First-principles data

With r2SCAN, we obtain for Sn₃GeO₈ [Pmmm] an atomic volume of 11.5 Å^3/atom.

With PBEsol, we obtain for PdNiSi₂ [P2₁] (-2.25% [001] uniaxial strain) an atomic volume of 12.6 Å^3/atom.

Experiment gives CuAlO2 (P63/mmc) at ambient pressure a volume of 9.99 Å³/atom (diffraction). With PET-OMAD-S (machine-learned potential), we obtain for 2H delafossite copper aluminum dioxide (P = 4 GPa) an atomic volume of 9.7 Å^3/atom.

With r2SCAN+D3(BJ), we obtain for AuHO [Aem2] (-2.4% biaxial strain parallel to (100)) an atomic volume of 12.0 Å^3/atom.

Calculations on SnSi₇C₈ [Cm] (-3% [001] uniaxial strain) with PET-OMat-S (machine-learned potential) yield an atomic volume of 10.9 Å^3/atom.

Calculations on PbHgSeTe [P63mc] (+1.6% biaxial strain in the (0001) plane) with PBE+D3(BJ) yield an atomic volume of 35.8 Å^3/atom.

With CHGNet 0.3.0+D3(BJ) (machine-learned potential), we obtain for KLiBi₂O₆ [R32] (-1% [1-100] uniaxial strain) an atomic volume of 13.7 Å^3/atom.

Calculations on B20 cobalt monosilicide (+1% biaxial strain parallel to (001)) with PBEsol yield an atomic volume of 10.8 Å^3/atom.